Calculated properties

According to PET-OMAD-S (machine-learned potential), SrCd2As2 (space group P-3m1) has an elastic tensor component C44 of 25.14 GPa, a Hill-averaged Poisson ratio of 0.267, a longitudinal wave speed cL in a polycrystal of 3.820 km/s, a polycrystalline transverse sound velocity of 2.154 km/s and a θD^el of 243.9 K. At the PBEsol level, tetragonal In₂NAs (space group P-4m2) shows an incompressibility of 83 GPa. At the Stillinger-Weber (force field) level, zinc-blende ZnSe (biaxially strained by -1% in the (111) plane) shows a strain energy per atom of 1.551 meV per atom and an average in-plane stress (σxx + σyy)/2 (tensile > 0) of -1.097 GPa. At the PBEsol level, C15 LuNi₂ shows an incompressibility of 147 GPa. At the HSE06 level, cubic HfPtSi (space group F-43m) shows a calculated bandgap of 1.74 eV. According to LDA, zinc-blende lithium iodide has a volume per atom of 29.9 Å³/atom. In experiments on LiI (Fm-3m), the volume is 27.00 Å³/atom (diffraction). At the PBEsol level, hexagonal La2O2S (space group P-3m1) (remark: without LO-TO splitting) shows a highest Γ-point phonon frequency of 404 cm⁻¹. According to PBEsol, γ-titanium monoaluminide (under uniaxial strain of -1% in the [110] direction) has an a-axis length of 2.785 angstrom, a lattice parameter c of 4.055 angstrom, a density of 3.951 g/cc, a mean distance to the closest neighbouring atom of 2.785 angstrom, a shortest center-to-vertex distance in the Al coordination polyhedron of 2.785 angstrom and a maximum first-shell bond length around aluminum of 2.836 angstrom. In the lab, TiAl (tetragonal P4/mmm) shows a = 2.826, c = 4.074 Å (phase in multiphase Dy-doped Ti-Al alloy, XRD Rietveld refinement). In the lab, unstrained TiAl (γ, tetragonal, P4/mmm) shows a density of 3.84 g/cm³.